First-principles data

We ran DFT (PBE) on Y3CdAlS7 (P63) (-0.75% biaxial strain in the (0001) plane) and found that its calculated E_g is 2.20 eV. When rhombohedral Zn3InAlO6 (R3m) (at 10 GPa) is calculated with DFT (PBEsol), the unit-cell parameter a is 3.220 Å, the c lattice constant is 41.11 Å, the crystallographic density D_x is 5.857 g/cm3 and the average nearest-neighbor distance ⟨d_NN⟩ is 1.936 Å. When MgCo2O3 (P3m1) is calculated with LDA+U (remark: not the ground state), the net spin moment is 1.00 μB/atom. We ran PET-OMat-S+D3(BJ) (machine-learned potential) on tetragonal YOCl (P4/nmm) and found that its average volume per atom is 16.6 A^3/atom. In experiments on it, the volume is 16.75 Å³/atom (diffraction). We ran DFT (PBE) on tetragonal Li2CaSiO4 (I-42m) (at 10 GPa) and found that its directionally averaged hole effective mass (harmonic mean) is 1.774 mₑ. We ran DFT (PBEsol) on hexagonal MnMoN2 (P-6m2) (-1% biaxial strain in the (11-20) plane) and found that its unit-cell parameter a is 2.800 Å, its c lattice constant is 10.40 Å, its crystallographic density D_x is 8.349 g/cm3, its average nearest-neighbor distance ⟨d_NN⟩ is 2.051 Å, its shortest bond length from N to its first coordination sphere is 2.022 Å and its maximum distance from N to its first-shell neighbors is 2.130 Å. We ran PBE0@PBE on tetragonal ordered Ba0.5Sr0.5ZrO3 (P4/mmm) (+1.5% biaxial strain in the (001) plane, other dimensions held) and found that its calculated E_g is 5.66 eV. When Si-III is calculated with SCC-DFTB (tight binding), the average volume per atom is 18.5 A^3/atom. Experimentally, it has a volume of 18.26 Å³/atom (diffraction). We ran MACE-MPA-0 (machine-learned potential) on trigonal AlB2P2As (P3m1) and found that its B_0 is 99 GPa. When cubic ordered Ba0.5Sr0.5TiO3 (Fm-3m) is calculated with MS2 (remark: doubtful: it includes the strain energy of another functional's geometry), the ΔE_f is -3.34 eV atom⁻¹. We ran rev-vdW-DF2 on SnGeSSe (Pm) (+2% biaxial strain in the (001) plane, other dimensions held) and found that its calculated E_g is 0.91 eV. When Ba2Y2Mn4O11 (Cmmm) is calculated with PBE+U, the ΔE_f is -2.77 eV atom⁻¹. When orthorhombic ordered Cd0.5Zn0.5S (Ima2) (-3% biaxial strain in the (100) plane) is calculated with r²SCAN+rVV10, the calculated smallest direct gap is 1.866 eV. We ran DFT (PBEsol) on SiGe (Cm) and found that its energy per atom referenced to the Pmma atomic arrangement is -0.272 meV atom⁻¹. When cubic Li2CdPb (Fm-3m) is calculated with DFT (PBE) (remark: doubtful), the Fermi velocity averaged over the Fermi surface is 10.62 10⁵ m/s. When orthorhombic ordered In0.4Al0.6P0.4As0.6 (Imm2) is calculated with DFT (PBEsol), the lowest zone-centre optic mode frequency (negative when imaginary) is 50.15 cm-1. When cubic NiCu7 (Fm-3m) (+2% biaxial strain in the (001) plane, other dimensions held) is calculated with DFT (PBEsol), the average nearest-neighbor distance ⟨d_NN⟩ is 2.536 Å, the shortest bond length from Cu to its first coordination sphere is 2.536 Å and the maximum distance from Cu to its first-shell neighbors is 2.561 Å. We ran MACE-MPA-0 (machine-learned potential) on orthorhombic ordered GeZr0.5Ti0.5O3 (Amm2) and found that its ΔE_f is -2.34 eV atom⁻¹. We ran PW91 on hexagonal BaSb2 (P6/mmm) and found that its average volume per atom is 36.8 A^3/atom. Measurements on BaSb2 (P21/m) find a volume of 34.73 Å³/atom (293 K, diffraction). When Fe2PtPd2Ni3 (Pmm2) is calculated with EAM (force field) (remark: without LO-TO splitting), the highest Γ-point phonon frequency is 279 cm-1. We ran PBE+D3(BJ) on trigonal ordered In0.75Ga0.25Se0.75S0.25 (P3m1) (-2.4% biaxial strain in the (0001) plane) and found that its strain perpendicular to the (0001) plane is 1.625 %. We ran DFT (PBE) on monoclinic Pt4Zn3Ga3 (P2/m) (+2.4% biaxial strain in the (001) plane) and found that its average volume per atom is 17.0 A^3/atom. We ran PET-OMat-S (machine-learned potential) on Cs4HfSnCl12 (R-3m) (+1.5% biaxial strain in the (10-10) plane) and found that its average volume per atom is 35.2 A^3/atom. We ran DFT (r2SCAN) on pyrite-type GeO2 and found that its polycrystalline shear modulus in the Voigt-Reuss-Hill approximation is 171.0 GPa, its E_Hill is 426.4 GPa, its elastic stiffness coefficient c11 is 504.4 GPa, its elastic stiffness coefficient c12 is 169.5 GPa and its elastic stiffness coefficient c44 is 173.4 GPa. In experiments on GeO2 (amorphous), the Young's modulus is 43 GPa. In experiments on GeO2 (amorphous, vitreous), the shear modulus is 18.1 GPa (298 K).